Simulation summary

Sn₄Rh₃ (P-1) was studied in r2SCAN, where its atomic volume equals 20.0 Å^3/atom.
Within PET-OMAD-S (machine-learned potential), Nb5Ru (Cmmm) is found to have an atomic volume of 16.8 Å^3/atom.
Within r2SCAN, AgPd₈Fe₂ (C2/m) is found to have an atomic volume of 14.8 Å^3/atom.
Within SG4, HgTl₂SiSe₄ (I-42m) is found to have an atomic volume of 26.0 Å^3/atom.
Within r2SCAN, IrFe₂ (C2/m) is found to have an atomic volume of 12.9 Å^3/atom.
Within r2SCAN, Hg₂NaKBr₆ (R-3) is found to have an atomic volume of 35.4 Å^3/atom.
Within HSE06, ordered CdSe₀.₂₅S₀.₇₅ (Amm2) is found to have an atomic volume of 27.7 Å^3/atom.
Within MACE-MPA-0 (machine-learned potential), CdKSbCl₆ (P312) is found to have an atomic volume of 33.0 Å^3/atom.
Within PBEsol, Ga₂Ag₂SSe₃ (P1) is found to have an atomic volume of 23.2 Å^3/atom.
FePtAu4 (C2/m) was studied in PBEsol, where its atomic volume equals 15.9 Å^3/atom.
Au₄VSc (P4/mmm) was studied in r2SCAN, where its atomic volume equals 17.5 Å^3/atom.
Within r2SCAN+SOC, KMo3Te3 (P63/m) is found to have an atomic volume of 27.4 Å^3/atom.
Within HSE06, Nb₂Pb₂BaO₈ (R3m) is found to have an atomic volume of 17.3 Å^3/atom.
CaAu2In (P63/mmc) was studied in r2SCAN, where its atomic volume equals 22.2 Å^3/atom.
SnMgO₂ (Ama2) was studied in r2SCAN+rVV10, where its atomic volume equals 16.7 Å^3/atom.
Within PBEsol, MoTiSi₄ (C2/m) is found to have an atomic volume of 13.9 Å^3/atom.
Li₈Ca₂As₃P (Pm) was studied in PET-OMat-S (machine-learned potential), where its atomic volume equals 17.7 Å^3/atom.
CrAg₂Cs₂Te₄ (C2/m) was studied in PBEsol, where its atomic volume equals 30.9 Å^3/atom.
Within PBEsol, RhCo₄Ru₃ (Pmm2) is found to have an atomic volume of 11.9 Å^3/atom.
SnPd₂Y (P6₃/mmc) was studied in PBEsol, where its atomic volume equals 19.6 Å^3/atom. Measurements on SnPd2Y (Fm-3m) find a volume of 18.96 Å³/atom (diffraction).
Within HSE06, CuMgP2O7 (C2/c) is found to have an atomic volume of 10.8 Å^3/atom.
Pt₂Nb (I4/mmm) was studied in PBEsol, where its atomic volume equals 15.9 Å^3/atom. Measurements on Pt2Nb (Immm) find a volume of 15.60 Å³/atom (diffraction).
Within HISS, Al₆NiCuRh₄ (C2/m) is found to have an atomic volume of 12.8 Å^3/atom.
Ni₃CoV₂ (C2) was studied in MACE-MPA-0 (machine-learned potential), where its atomic volume equals 11.5 Å^3/atom.